{"formula": "Sc3YSb3Te", "sg": "Immm, No. 71", "case": "Immm-type order, 50% pairs of dissimilar atoms", "xc": "r²SCAN", "average DOS within approximately ±0.4 eV of the Fermi level [states/eV per atom]": 0.363, "energy relative to the Amm2 ordering [meV atom⁻¹]": 15.12}
{"formula": "MgPbIn2Cl6", "sg": "R-3, No. 148", "xc": "HSE06", "computed smallest direct gap [eV]": 3.623}
{"formula": "KAlTe2", "sg": "P42/m", "xc": "r²SCAN", "Hill-averaged shear modulus GH [GPa]": 2.19, "VRH-averaged elastic modulus E [GPa]": 5.91, "ΔE (vs. C2/c phase) [meV atom⁻¹]": 44.92, "ν (Hill average)": 0.347, "longitudinal sound speed in the polycrystalline material [km/s]": 1.846}
{"formula": "AuMgBa6", "sg": "I4/mmm, No. 139", "xc": "PBEsol", "atomic volume [Å^3/atom]": 45.7}
{"formula": "Co2NbGe", "sg": "Fm-3m, No. 225", "xc": "MACE-MPA-0 (machine-learned potential)", "atomic volume [Å^3/atom]": 13.0}
{"formula": "BaCaMn4Sb4", "sg": "Pm", "xc": "PBEsol", "crystal density [g/cm3]": 6.553, "average nearest-neighbour interatomic distance [angstrom]": 2.666, "a [angstrom]": 7.211, "cell parameter along the b axis [angstrom]": 4.118, "cell parameter along the c axis [angstrom]": 7.547, "lattice parameter β (conventional cell) [degrees]": 91.28}
{"formula": "Pt3W", "sg": "Pm-3n, No. 223", "xc": "TPSS", "average DOS within approximately ±0.2 eV of the Fermi level [states/eV per atom]": 0.337}
{"formula": "PtGeO2", "sg": "P4/nmm, No. 129", "xc": "TASK", "average DOS within approximately ±0.2 eV of the Fermi level [states/eV per atom]": 0.600}
{"formula": "AgCdInSe3", "sg": "Cc", "xc": "r²SCAN", "energy per atom referenced to the Cm-ordered phase with 71% unlike pairs [meV atom⁻¹]": -0.401}
{"formula": "SrSbAsO6", "sg": "P-31c", "xc": "PBEsol", "Hill-averaged shear modulus GH [GPa]": 53.70, "VRH-averaged elastic modulus E [GPa]": 138.3, "highest phonon frequency at q = 0 for the cell used in the calculation [cm⁻¹]": 713.1, "median photon energy hν for optical transitions [eV]": 9.412, "energy relative to the P312 ordering [meV atom⁻¹]": -1.390, "ν (Hill average)": 0.288}
{"formula": "Rh4Zr4SbAs3", "sg": "P-43m, No. 215", "xc": "PBEsol", "atomic volume [Å^3/atom]": 18.9}
{"formula": "Ta3ZrMg5", "sg": "C2/c, No. 15", "xc": "r²SCAN", "average DOS within approximately ±0.4 eV of the Fermi level [states/eV per atom]": 0.537, "energy relative to the Imm2 ordering [meV atom⁻¹]": 0.273}
{"formula": "O1-nickel dioxide", "case": "under uniaxial strain of -1.5% in the [0001] direction", "xc": "rVV10", "remark": "doubtful: it relaxed to a cell whose proportions differ from the given one's by over 8%", "computed E_gap [eV]": 0.67}
{"formula": "WV3CN2", "sg": "Imm2, No. 44", "case": "(010) biaxial strain, ε = +2.4%", "xc": "PET-OMAD-S (machine-learned potential)", "atomic volume [Å^3/atom]": 10.2}
{"formula": "tin ditelluride (SnTe2)", "sg": "I4/mcm, No. 140", "xc": "HSE06", "computed E_gap [eV]": 0.00}
{"formula": "C6H12O6Re2S2", "sg": "P-1, No. 2", "case": "at 8 GPa", "xc": "vdW-DF-cx", "remark": "doubtful: the cell isn't fully relaxed", "atomic volume [Å^3/atom]": 8.3, "lab value": "C6H12O6Re2S2 (P-1) at ambient pressure: volume 11.32 Å³/atom (173 K, diffraction)"}
{"formula": "Sr6FeCoC8", "sg": "P-1", "case": "on the lattice of Ba6FeCoC8", "xc": "r²SCAN", "average DOS within approximately ±0.4 eV of the Fermi level [states/eV per atom]": 0.360, "spin polarisation in the vicinity of the Fermi level [%]": -18.60, "largest atomic spin magnetic moment [μB]": 1.813}
{"formula": "wurtzite AlP", "sg": "P63mc", "case": "-0.75% biaxial strain in the (0001) plane", "xc": "LDA", "remark": "without LO-TO splitting", "ω_max(Γ) [cm⁻¹]": 445}
{"formula": "CuIn4O7", "sg": "C2/m, No. 12", "xc": "PBEsol", "atomic volume [Å^3/atom]": 13.6}
{"formula": "ZnFe3La2Sb4", "sg": "P-4m2, No. 115", "xc": "MACE-MPA-0 (machine-learned potential)", "remark": "without LO-TO splitting", "ω_max(Γ) [cm⁻¹]": 227}
{"formula": "BaSrZn6In", "sg": "P-3m1", "case": "P-3m1 order with 100% unlike pairs", "xc": "HSE06", "average DOS within approximately ±0.4 eV of the Fermi level [states/eV per atom]": 0.407}
{"formula": "layered lithium chromium oxide", "sg": "R-3m, No. 166", "case": "AFM stacking of FM (0001) layers", "xc": "PBEsol", "largest atomic spin magnetic moment [μB]": 2.392, "ΔE vs. ferromagnetic start [meV per Cr atom]": -1.97, "lab value": "LiCrO2 (R-3m): ordered moment 2.68 μB (for Cr, give or take 0.13)"}
{"formula": "HfRb4Se4", "sg": "I-42m, No. 121", "case": "(001) biaxial strain, ε = +0.75%", "xc": "GLLB-SC", "computed smallest direct gap [eV]": 5.448}
{"formula": "K2CaBr4", "sg": "I4/mmm", "xc": "r²SCAN", "enthalpy of formation [eV/atom]": -2.19}